Calculations on BaHfO₇Ti₂ in #74 with B3LYP yield a calculated minimum direct band gap of 4.359 eV. In the lab, SiC (F-43m) shows a smallest direct gap of 6.0 eV (cubic, 300 K). Calculations on 3C-carborundum with LDA yield a calculated minimum direct band gap of 4.553 eV. With LDA, we obtain for Br₅CsPbSn in #69 (in the unit cell of CsPbSnCl₅) a calculated minimum direct band gap of 2.641 eV. With PW91, we obtain for GeO₆SnZn₂ in #146 (at p = 4 GPa) a calculated minimum direct band gap of 1.915 eV. With vdW-DF-C09, we obtain for CdMg₆O₈Zn in #10 a calculated minimum direct band gap of 2.703 eV. With HSE06@PBE, we obtain for ordered Mg₀.₈Zn₀.₂O in #87 a calculated minimum direct band gap of 5.322 eV. As measured, unstrained GaInS3 (P61) has a band gap of 2.73 eV (imaging spectroscopic ellipsometry). Calculations on GaInS₃ in #161 (sheared by +3% between the [112̄0] and [11̄00] axes) with HSE06@PBE (remark: doubtful: the step to a band edge, which was taken from another method's bands, may not hold here) yield a calculated minimum direct band gap of 1.064 eV. With GGA-PBE, we obtain for GaLiO₆Sn₂ in #146 a calculated minimum direct band gap of 2.022 eV. With GGA-PBE, we obtain for SrC2N2S2 in C2/c (-0.8% uniaxial strain along [010]) a calculated minimum direct band gap of 3.751 eV. Calculations on CsI₅PbSn in #69 with PBE0@PBE yield a calculated minimum direct band gap of 3.329 eV. When Mg0.25Zn0.75O (alloy, P63mc) is measured, the band gap is 3.83 eV (film, optical absorption). Calculations on ordered Mg₀.₂₅Zn₀.₇₅O in #121 (biaxially strained by +3% in the (100) plane) with PBEsol+U yield a calculated minimum direct band gap of 1.703 eV. Calculations on ScPb2SbO6 in P4/mmm (+2.4% biaxial strain in the (100) plane) with r²SCAN yield a calculated minimum direct band gap of 2.592 eV.